DFT results

CrSi2 (space group P6422) by HSE06 -> calculated band-gap energy 1.41 eV; vs experiment: band gap 0.35 eV (C40, single crystal)
trigonal Sr3GeS (space group No. 156) by AM05 -> calculated band-gap energy 0.33 eV
CrOBr, atomically thin sheet, biaxial in-plane strain ε = +3% by GGA-PBE -> calculated band-gap energy 0.67 eV
cubic Tl3SbI6 (space group No. 225), under an applied pressure of 6 GPa by AM05 -> calculated band-gap energy 0.00 eV
tetragonal Cu2NI (space group No. 119), under an applied pressure of 4 GPa by GGA-PBE -> calculated band-gap energy 0.00 eV
CdMnTe2 (space group Cm) by WC -> calculated band-gap energy 0.93 eV; vs experiment: CdMnTe2 (alloy, F-43m): band gap 2.2 eV (293 K, optical absorption edge)
zinc-blende AlN by AM05 -> calculated band-gap energy 3.17 eV; vs experiment: band gap 5.34 eV (zinc blende, indirect)
trigonal WSSe (space group No. 164) by GGA-PBE -> calculated band-gap energy 0.71 eV; vs experiment: WSSe (P3m1): optical gap 1.84 eV (film, 1 layer, photoluminescence band centre)
L10 NiFe (space group No. 123), +2.4% biaxial strain in (001), no Poisson relaxation by GGA-PBEsol -> calculated band-gap energy 0.00 eV
monoclinic Ga8Te3Se3S2 (space group No. 8), under uniaxial strain of +4.5% in the [010] direction, other dimensions fixed by PBE+D3(BJ) -> calculated band-gap energy 0.34 eV
rhombohedral Ca2NI (space group No. 166), -3% axial strain in the [11-20] direction by r2SCAN+D4 -> calculated band-gap energy 2.50 eV
orthorhombic Ni2GaBi (space group No. 26), under uniaxial strain of +2.4% in the [001] direction, other dimensions fixed by LDA -> calculated band-gap energy 0.00 eV
zinc-blende AlAs by optB88-vdW -> calculated band-gap energy 1.71 eV; vs experiment: band gap 2.2 eV (0 K)
orthorhombic ScPb2TaO6 (space group No. 38) by r²SCAN -> calculated band-gap energy 3.32 eV
cubic LaPbAlNbO6 (space group No. 216), (111)-plane biaxial strain: +1% by GGA-PBE -> calculated band-gap energy 0.00 eV
trigonal TiS2 (space group No. 164), +2.4% axial strain in the [1-100] direction by PBE+D3(BJ) -> calculated band-gap energy 0.00 eV; vs experiment: unstrained TiS2 (1T, P-3m1): band gap 0.17 eV